DFT results

As measured, CsGeB3O7 (Pna21) has a volume of 13.69 Å³/atom (293 K, diffraction). We ran r2SCAN+D4 on CsGeB3O7 in No. 33 and found that its volume per atom is 14 A^3/atom.
Measurements on NaCl (Fm-3m) find a volume of 22.43 Å³/atom (diffraction). We ran revTPSS on B1 sodium chloride and found that its volume per atom is 23 A^3/atom.
We ran optB88-vdW on C14 HfAl2 in No. 194 and found that its formation energy from the elements is -0.4 eV atom⁻¹.
When samarium aluminate in No. 62 is calculated with r2SCAN, the high-frequency dielectric constant ε∞ is 4.10.